Calculated properties

## orthorhombic Ga8P7As (space group Fmm2), neutral native P interstitial, 32-atom cell
DFT-r2SCAN results
calculated maximum bandgap in the neighbourhood of the Fermi energy: 0.734 eV
calculated highest occupied to lowest unoccupied eigenvalue gap: 0.000 eV

## mullite-type Bi2Al4O9, Ru substituting for Bi, 1 in 4
DFT-HSE06 results
calculated maximum bandgap in the neighbourhood of the Fermi energy: 2.240 eV
calculated highest occupied to lowest unoccupied eigenvalue gap: 2.240 eV
total magnetization of the cell: 1 Bohr magnetons
largest single-site spin moment (m_max): 0.644 Bohr magnetons

## trigonal Mg3Nb6O11 (space group P-3m1), Se substituting for Mg (6-fold site), 1 in 6
DFT-r2SCAN results
calculated maximum bandgap in the neighbourhood of the Fermi energy: 0.495 eV
calculated highest occupied to lowest unoccupied eigenvalue gap: 0.000 eV

## rhombohedral InAl2P3 (space group R3)
r²SCAN-L results
calculated maximum bandgap in the neighbourhood of the Fermi energy: 1.978 eV
calculated highest occupied to lowest unoccupied eigenvalue gap: 1.978 eV

## orthorhombic YTiNO2 (space group I2_12_12_1), neutral N-site vacancy, 40-atom cell
DFT-r2SCAN results
calculated maximum bandgap in the neighbourhood of the Fermi energy: 1.083 eV
calculated highest occupied to lowest unoccupied eigenvalue gap: 0.000 eV

## Ge2Sb4Se3Te5 (space group Cm), As substituting for Te (site 5 of 5), 1 in 15
rVV10 results
calculated maximum bandgap in the neighbourhood of the Fermi energy: 0.326 eV
calculated highest occupied to lowest unoccupied eigenvalue gap: 0.000 eV

## ε-GaSe, Au substituting for Se (site 2 of 2), 1 in 16
TASK results
remark: doubtful
calculated maximum bandgap in the neighbourhood of the Fermi energy: 0.518 eV
lab value: undoped GaSe (P-6m2): band gap 1.91 eV (spectroscopic ellipsometry)

## orthorhombic YSc3In2N6 (space group Amm2), neutral N-site vacancy (next to 1 In and 5 Sc), 24-atom cell
r²SCAN0 results
calculated maximum bandgap in the neighbourhood of the Fermi energy: 1.433 eV
calculated highest occupied to lowest unoccupied eigenvalue gap: 0.000 eV

## chalcopyrite-type ZnGeP2, Ti substituting for Ge, 1 in 8
DFT-HSE06 results
calculated maximum bandgap in the neighbourhood of the Fermi energy: 1.586 eV
calculated highest occupied to lowest unoccupied eigenvalue gap: 1.586 eV
lab value: undoped ZnGeP2 (chalcopyrite, I-42d): band gap 2.2 eV (298 K)

## monoclinic Li3Tl2Br5 (space group C2/m)
DFT-HSE06 results
calculated maximum bandgap in the neighbourhood of the Fermi energy: 3.959 eV
calculated highest occupied to lowest unoccupied eigenvalue gap: 3.959 eV

## monoclinic PdSe2O5 (space group C2/c)
MS1 results
calculated maximum bandgap in the neighbourhood of the Fermi energy: 1.344 eV
calculated highest occupied to lowest unoccupied eigenvalue gap: 1.344 eV

## monoclinic MgGeNb2O8 (space group Cm)
r²SCANh results
calculated maximum bandgap in the neighbourhood of the Fermi energy: 4.576 eV
calculated highest occupied to lowest unoccupied eigenvalue gap: 4.576 eV